DFT results

Q: What does DFT-HSE06 give for RbTl2F7 in I4/mmm?
A: The calculated min. direct gap is 3.61 eV.

Task: estimate the DFT-HSE06 result for PdGeS3 in C2/m.
Answer: calculated band gap 2.2 eV

Task: estimate the r2SCAN+D4 result for La3Bi5O8Te4 in Cm.
Answer: cell volume per atom 21 Å³/atom

Task: estimate the r2SCAN+rVV10 result for TlAgTe in Pnma.
Answer: cell volume per atom 28 Å³/atom
In the lab, TlAgTe (Pnma) shows a volume of 27.44 Å³/atom (diffraction).